Simulation summary

PBE gives 10H-SiC [P3m1] (+3.6% biaxial strain in the (0001) plane) a calculated bandgap of 1.75 eV. Experimentally, unstrained SiC (phase not stated) has a band gap of 2.86 eV (indirect).

PBEsol predicts that Ti3PtSi4 [Pm] (+1.6% biaxial strain in the (001) plane, other dimensions held) has a calculated bandgap of 0.00 eV.

WC gives Ni2Au3Al3 [P4mm, No. 99] a calculated bandgap of 0.00 eV.

HSE03 predicts that a sheet of InSc3SeTe5 has a calculated bandgap of 0.00 eV.

HSE06@PBE gives MgSnZn2O4 [Cm, No. 8] (+4.5% strain along [001], no Poisson relaxation) a calculated bandgap of 1.86 eV.

PBE gives tetragonal InTe [I4/mcm, No. 140] (uniaxially strained by -1.5% along [110]) a calculated bandgap of 0.00 eV. Experimentally, unstrained InTe (tetragonal TlSe-type, I4/mcm) has a band gap of 0.4 eV (77 K, scanning tunnelling spectroscopy).

PBE0@PBE gives MgSnO3 [R32, No. 155] a calculated bandgap of 4.68 eV. Measurements on MgSnO3 (phase not stated) find an optical gap of 3.38 eV (film, direct allowed, spray-deposited from 1:1 Mg:Sn solution, annealed at 500 C, Tauc plot).

AM05 predicts that ScTaB2 [Pmn2_1, No. 31] (uniaxially strained by -0.75% along [010]) has a calculated bandgap of 0.00 eV.